{"compound": "Ni4SiPd3", "space_group": "Pm", "method": "DFT-PBE", "remark": "doubtful: it includes the strain energy of another functional's geometry", "formation energy per atom [eV atom⁻¹]": -0.15}
{"compound": "In2PAs", "space_group": "P-4m2, #115", "system": "uniaxially strained by +2% along [001], zero transverse strain", "method": "GFN1-xTB (tight binding)", "lowest q = 0 optical phonon frequency ν_opt (minus sign if imaginary) [cm⁻¹]": 40.63}
{"compound": "Sr2TiNbO6", "space_group": "P4/mmm", "system": "on the lattice of Sr2HfNbO6", "method": "DFT-PBE", "mean nearest-neighbour distance [Å]": 2.203, "average distance from the Ti site to its 6 nearest neighbors [Å]": 2.055}
{"compound": "Ga2AlAs3", "space_group": "P3m1", "method": "DFT-r2SCAN", "polycrystalline transverse sound velocity [km s⁻¹]": 3.165, "Debye temperature Θ_D from the average sound velocity [K]": 368.3}
{"compound": "MoZrN2", "space_group": "R-3m, #166", "method": "PET-OMat-S (machine-learned potential)", "volume per atom [Å^3/atom]": 11.0}
{"compound": "beta-germanium nitride", "space_group": "P6_3/m, #176", "method": "DFT-PBEsol", "volume per atom [Å^3/atom]": 12.4}
{"compound": "orthorhombic tridymite (silica)", "space_group": "C222_1, #20", "system": "uniaxial strain ε = +3% along [010]", "method": "DFT-PBEsol", "strain energy per atom [meV per atom]": 2.466, "σ_uniaxial (tensile > 0) [GPa]": 1.978}
{"compound": "Heusler Co2FeGe", "space_group": "Fm-3m, #225", "method": "DFT (LDA)", "lowest q = 0 optical phonon frequency ν_opt (minus sign if imaginary) [cm⁻¹]": 214.8}
{"compound": "La2YAlO6", "space_group": "P3m1", "method": "DFT-PBE", "CBM effective mass [m0]": 0.61}
{"compound": "ZnCdSe2", "space_group": "R3m, #160", "system": "ε_biax = +4.5% in the (0001) plane, all other strains zero", "method": "Stillinger-Weber (force field)", "strain energy per atom [meV per atom]": 46.05, "mean in-plane stress (negative in compression) [GPa]": 6.041}
{"compound": "W2Ta4HfC7", "space_group": "R3m, #160", "system": "(0001) biaxial strain, ε = +0.75%", "method": "PET-OMat-S (machine-learned potential)", "volume per atom [Å^3/atom]": 11.3}
{"compound": "AlInZn3O6", "space_group": "R3m, #160", "system": "(0001) biaxial strain, ε = -1%", "method": "DFT-PBE", "volume per atom [Å^3/atom]": 11.8}
{"compound": "Ge3Si5", "space_group": "Cmm2, #35", "system": "uniaxial strain ε = +0.8% along [010]", "method": "DFT-r2SCAN", "remark": "without LO-TO splitting", "highest-frequency Γ mode without LO–TO splitting [cm⁻¹]": 491}
{"compound": "AlMnLa2O6", "space_group": "P4/mmm, #123", "system": "pressurized to 2.5 GPa", "method": "DFT-PBE", "remark": "doubtful", "electronic density of states near the Fermi level (within about 0.2 eV) [states/eV per atom]": 0.170, "spin polarization around the Fermi energy [%]": -35.58, "maximum atom-resolved spin moment [μ_B]": 3.134}
{"compound": "stannite Cu2HgGeS4", "space_group": "I-42m", "system": "-1% biaxial strain in the (001) plane", "method": "DFT-PBEsol", "volume per atom [Å^3/atom]": 19.4, "measured": "unstrained Cu2HgGeS4 (I-42m): volume 19.84 Å³/atom (diffraction)"}
{"compound": "Ni4Pd", "space_group": "Immm", "method": "vdW-DF2", "magnetization M [μ_B/atom]": 0.57}
{"compound": "InAlSb2", "space_group": "P3m1", "method": "PET-OMat-S (machine-learned potential)", "stiffness matrix element C44 [GPa]": 18.59, "Poisson's ratio from the Hill-averaged bulk and shear moduli": 0.280, "hardness (Vickers, empirical estimate) [GPa]": 3.312, "isotropic aggregate V_P [km s⁻¹]": 3.865, "polycrystalline transverse sound velocity [km s⁻¹]": 2.136, "Debye temperature Θ_D from the average sound velocity [K]": 220.3}
{"compound": "Ta2ScLuO8", "space_group": "P2, #3", "system": "(001) biaxial strain, ε = -0.75%", "method": "DFT-PBEsol", "volume per atom [Å^3/atom]": 11.8}
{"compound": "SnAgF6", "space_group": "P-1, #2", "method": "DFT (LDA)", "remark": "doubtful", "mean nearest-neighbour distance [Å]": 1.986}
{"compound": "HfZrSr2O6", "space_group": "P4/mbm, #127", "method": "MACE-MPA-0 (machine-learned potential)", "highest zone-center phonon frequency of the computed cell [cm⁻¹]": 775.4, "configurational energy (I4/m ordering taken as zero) [meV per atom]": 0.308}
{"compound": "PbCa2BaO", "space_group": "P4/mmm, #123", "system": "(100) biaxial strain, ε = +0.5%", "method": "DFT-PBE", "volume per atom [Å^3/atom]": 27.5}
{"compound": "Cs2Pb2Cl3I3", "space_group": "Pmm2", "method": "PET-OMAD-S+D3(BJ) (machine-learned potential)", "volume per atom [Å^3/atom]": 40.2}
{"compound": "TiZrS2Se2", "space_group": "P3m1, #156", "method": "DFT-HSE06", "remark": "doubtful: the step to a band edge, which was taken from another method's bands, may not hold here", "calculated minimum direct band gap [eV]": 0.826}
{"compound": "In2SeS", "system": "2D form", "method": "SCAN", "remark": "doubtful", "electron affinity [eV]": 4.48}
{"compound": "Ti2CSn MAX phase", "space_group": "P63/mmc", "system": "+0.8% biaxial strain in the (0001) plane", "method": "DFT-PBEsol", "(0001) out-of-plane strain [%]": -0.440}
{"compound": "zirconium tetrabromide (ZrBr4)", "space_group": "P2/c, #13", "system": "using the ZrCl4 cell parameters", "method": "PBE+D3(BJ)", "mean nearest-neighbour distance [Å]": 2.529, "mean first-shell distance ⟨R⟩ for the Br site [Å]": 2.625}
{"compound": "MgHg4SeTe4", "space_group": "I-4, #82", "method": "DFT (LDA)", "volume per atom [Å^3/atom]": 32.5}
{"compound": "SnSSe", "space_group": "R3m, #160", "system": "uniaxial strain ε = -1.6% along [1-100]", "method": "DFT-PBE", "volume per atom [Å^3/atom]": 26.5}
{"compound": "AlIn6As7", "space_group": "I-4m2, #119", "system": "uniaxial strain ε = -4.5% along [110]", "method": "r2SCAN+rVV10", "calculated band gap E_g [eV]": 0.26}
{"compound": "Mn3Fe3Ga2C2", "space_group": "P-4m2", "method": "MACE-MPA-0 (machine-learned potential)", "volume per atom [Å^3/atom]": 11.2}
{"compound": "BeCdZnSe3", "space_group": "P3m1", "method": "DFT-PBEsol", "lowest q = 0 optical phonon frequency ν_opt (minus sign if imaginary) [cm⁻¹]": 37.20}
{"compound": "tetragonal perovskite potassium niobate", "method": "DFT-PBE", "relative permittivity ε_r (electronic contribution, averaged over directions)": 5.874, "directionally averaged long-wavelength refractive index": 2.424, "optical anisotropy Δn (n_e − n_o)": -0.133, "measured": "KNbO3 (Amm2): electronic permittivity 4.5 (single crystal, at 1060 nm, square of refractive index at 1.06 um), refractive index 2.3; KNbO3 (orthorhombic, Amm2): size of the birefringence 0.1323 (single crystal, at 1064 nm)"}